* KBa2O6Br (R-3), on the lattice of KBa2O6I: HSE calculated band gap E_g 3.31 eV
* Hf2VS6 (R-3), at 1 GPa: rMGGAC (remark: doubtful) average DOS within approximately ±0.2 eV of the Fermi level 0.370 states/eV per atom
* RbGeCl3 (rubidium germanium trichloride) (Cmcm, orthorhombic): PET-MAD-S 1.6 (machine-learned potential) G_H 12.05 GPa, modulus of elasticity (Hill average) 31.22 GPa, ΔE (vs. R-3 phase) 27.00 meV/atom, isotropic Poisson ratio (VRH) 0.295, polycrystalline P-wave velocity 3.621 km s⁻¹, isotropic aggregate V_S 1.952 km s⁻¹
* MgSnO3 (magnesium metastannate) (P4mm, tetragonal): r²SCAN mass per unit volume 4.644 g/cm³, average nearest-neighbor distance 2.002 Å, a-axis lattice constant 3.726 Å, c-axis lattice parameter 4.919 Å, average nearest-neighbor distance at the 5-coordinate Sn site 2.012 Å
* TiPtGa (P63/mmc, hexagonal): MACE-MPA-0 (machine-learned potential) formation enthalpy -0.84 eV/atom
* UIr3B2 (P6/mmm, hexagonal), uniaxial strain ∥ [0001]: +1.5%: GGA-PBEsol volume per atom 13.2 Å³/atom; vs experiment: unstrained UIr3B2 (P6/mmm): volume 13.24 Å³/atom (diffraction)
* Sr2SbTaO6 (Fm-3m, cubic), under 6 GPa pressure: HSE06@PBE calculated band gap E_g 2.15 eV
* Nb (Im-3m): HISS+SOC calculated band gap E_g 0.00 eV; vs experiment: band gap 0 eV (a metal, no gap)
* Cd4Hg2SeTe5 (Cm, monoclinic), under 2 GPa pressure: r²SCAN volume per atom 32.8 Å³/atom
* Hf5IrIn4 (P4/mmm, tetragonal): PET-OMat-S (machine-learned potential) lowest ω_opt(Γ) (< 0 if imaginary) 34.23 1/cm
* UAl3 (uranium trialuminide) (Pm-3m, cubic), uniaxial strain ∥ [001]: +0.75%: SevenNet-0 (machine-learned potential) (remark: not the ground state) volume per atom 19.4 Å³/atom; vs experiment: unstrained UAl3 (Pm-3m): volume 19.23 Å³/atom (diffraction)
* Mn3Si (Pm-3m): r²SCAN+rVV10 formation enthalpy -0.18 eV/atom; vs experiment: Mn3Si (cubic, Fm-3m): formation enthalpy -110.5 kJ/mol (298 K)
* Zr4Ag3Au5 (I4mm): MACE-MPA-0 (machine-learned potential) G_H 27.14 GPa, modulus of elasticity (Hill average) 75.19 GPa, C11 176.8 GPa, C12 50.87 GPa, C13 96.81 GPa, C33 142.2 GPa
* CoSnO3 (cobalt metastannate) (R-3, rhombohedral), uniaxial strain ∥ [0001]: -2%: r²SCAN largest local spin magnetic moment μ_spin 2.692 μ_B, strain energy 2.736 meV/atom, uniaxial stress (tension positive) -3.558 GPa
* RbMgInTe2 (Cmme, orthorhombic): HSE average DOS within approximately ±0.2 eV of the Fermi level 0.067 states/eV per atom
* SrTlO6I (P312, trigonal): MACE-MPA-0 (machine-learned potential) B_0 69 GPa
* Hf2Ti2N (Cmmm, orthorhombic): r²SCAN volume per atom 16.6 Å³/atom
* ordered EuS0.5Te0.5 (P4/mmm, tetragonal): GGA-PBEsol a-axis lattice constant 4.303 Å, c-axis lattice parameter 6.098 Å, mass per unit volume 6.818 g/cm³, average nearest-neighbor distance 3.043 Å, shortest Eu nearest-neighbour distance 3.043 Å, longest Eu bond length in the first coordination shell 3.049 Å
* ScTi3Bi2P2 (P3m1), P3m1 order with 26% unlike pairs: r²SCAN (remark: doubtful: a label or description may not fit the structure that was computed) average DOS within approximately ±0.4 eV of the Fermi level 0.595 states/eV per atom, energy relative to the P3m1 ordering with 24% unlike pairs -1.424 meV/atom
* InAl3P4 (Amm2), -1% biaxial strain in the (100) plane: GGA-PBEsol longest P bond length in the first coordination shell 2.498 Å, strain perpendicular to the (100) plane 0.710 %
* CdIn2O4 (cadmium indium oxide) (R3m, rhombohedral): GGA-PBEsol formation enthalpy -1.48 eV/atom
* V6WRu (P4/mmm, tetragonal): GGA-PBEsol calculated band gap E_g 0.00 eV
* Mn2Ru4SiGe (P4/mmm), on the lattice of Mn2Co4SiGe: r²SCAN B_0 487 GPa
* RhCoNi2Pt2 (P1), on the lattice of RhCoNi2Ag2: r²SCAN (remark: doubtful: it relaxed to a cell whose proportions differ from the given one's by over 8%) calculated band gap E_g 0.00 eV